In2AlSb3(100) slab (I-4m2, no. 119), 6.9 Å thick layer | DFT-LDA | calculated bandgap: 0.19 eV
TlGaTe2 (I4/mcm), (101) surface, 10.5 Å film | LAK | calculated bandgap: 0.87 eV [expt.: bulk TlGaTe2 (I4/mcm): band gap 0.84 eV (thermal gap from electrical transport)]
MgPbO2 (P4/nmm), (100) surface, 6.0 Å film | DFT (PBEsol) | calculated bandgap: 1.55 eV
Zr3CN(0001) slab (R-3, no. 148), 10.5 Å thick layer | DFT (PBEsol) | calculated bandgap: 0.00 eV
MgCdZnO3(11-20) slab (P3m1, no. 156), 6.7 Å thick layer | vdW-DF-C09 | calculated bandgap: 1.36 eV
Zr5C2N3(100) slab (C2/m, no. 12), 14.6 Å thick layer | DFT (PBE) | calculated bandgap: 0.00 eV
2H-ScCuO2 (P63/mmc), (11-20) surface, 8.0 Å film | HSEsol | calculated bandgap: 3.41 eV [expt.: bulk ScCuO2 (3-layer polytype, R-3m): optical gap 3.88 eV (powder, UV-vis absorption spectra)]
ordered Sn0.25Ge0.25Si0.5O2 (Immm, no. 71) | vdW-DF | calculated bandgap: 1.49 eV
1T-SnSSe, two-dimensional (2D) nanosheet, 3L | HSE06@PBE | calculated bandgap: 1.27 eV [expt.: SnSSe (alloy, P-3m1): band gap 1.59 eV (nanostructure, diffuse reflectance)]
BN, two-dimensional (2D) nanosheet | HSE06 hybrid DFT | calculated bandgap: 5.63 eV
HfO2 (Pca21), (100) surface, 7.8 Å film | DFT-LDA (remark: doubtful: the cells may differ in a second way, such as a distortion that only some of them made, so their differences needn't come from the stated change) | calculated bandgap: 3.89 eV [expt.: bulk HfO2 (phase not stated): band gap 5.68 eV (approximate value)]
Sn2GeTe2Se4, two-dimensional (2D) nanosheet | r2SCAN meta-GGA | calculated bandgap: 0.00 eV
ordered YSc0.5Al0.25In0.25N2 (Pm, no. 6) | DFT (PBEsol) | calculated bandgap: 0.54 eV
NaLaOSe(11-20) slab (R3m, no. 160), 8.0 Å thick layer | PBE+D3 | calculated bandgap: 2.56 eV
IrPt (Pmmn), (010) surface, 7.7 Å film | r2SCAN meta-GGA | calculated bandgap: 0.00 eV
ordered MgSn0.5Ge0.5O3 (Cm, no. 8) | PBEsol+D3(BJ) | calculated bandgap: 0.44 eV
PbBr2, sheet | HSE06 hybrid DFT | calculated bandgap: 3.64 eV
Ca2NH (P-3m1) | HSE06@PBE | calculated bandgap: 2.82 eV
rock-salt LiCl (Fm-3m, no. 225) | HSE06@PBE | calculated bandgap: 7.88 eV [expt.: band gap 9.5 eV (rock-salt, approximate)]
TiGeO4(010) slab (Cmmm, no. 65), 9.8 Å thick layer | HSEsol | calculated bandgap: 2.26 eV
Ge5Si(010) slab (Imm2, no. 44), H-terminated 12.1 Å slab | PW91 | calculated bandgap: 0.81 eV
Si2Ge2H, two-dimensional (2D) nanosheet | HSE06@PBE | calculated bandgap: 1.29 eV
In2NP(11-20) slab (R3m, no. 160), 3.8 Å thick layer | DFT-LDA | calculated bandgap: 1.58 eV
BiSb3Se2Te4 (Cm, no. 8), two-dimensional (2D) nanosheet, 1-layer slab | RPBE+D3 | calculated bandgap: 0.82 eV
Co, (0001)-cut slab, ca. 10 Å thick, outermost cobalt exchanged for copper | DFT-LDA | calculated bandgap: 0.00 eV
Li2SiO3(110) slab (Cmc21, no. 36), 9.3 Å thick layer | HSE06@PBE | calculated bandgap: 5.80 eV
ordered TiNiSi0.25Ge0.75 (P-43m, no. 215) | GW (G0W0 from PBE) | calculated bandgap: 1.02 eV
Hg2As3I (C2/c), (001) surface, 16.6 Å film | HSE06 hybrid DFT | calculated bandgap: 0.00 eV
PbCl2-type SrF2(010) slab, 5.7 Å thick layer | HSE06@PBE | calculated bandgap: 8.12 eV
Al2CTe(11-20) slab (R3m, no. 160), 5.4 Å thick layer | HSE06 hybrid DFT (remark: doubtful: the step to a band edge, which was taken from another method's bands, may not hold here) | calculated bandgap: 0.80 eV
NaI (F-43m) | r2SCAN meta-GGA | calculated bandgap: 4.37 eV [expt.: NaI (Fm-3m): band gap 5.8 eV]
ZnGeS3, sheet | DFT (PBEsol) | calculated bandgap: 0.00 eV